{"compound": "MgZn2O3", "space_group": "Imm2", "system": "point defect Mn_Zn, with 25% manganese", "method": "PBEsol+U", "calculated widest gap near the Fermi level [eV]": 0.987, "calculated gap between filled and empty levels [eV]": 0.987, "expt.": "MgZn2O3 (alloy, P63mc): band gap = 3.99 eV (film, optical transmission)"}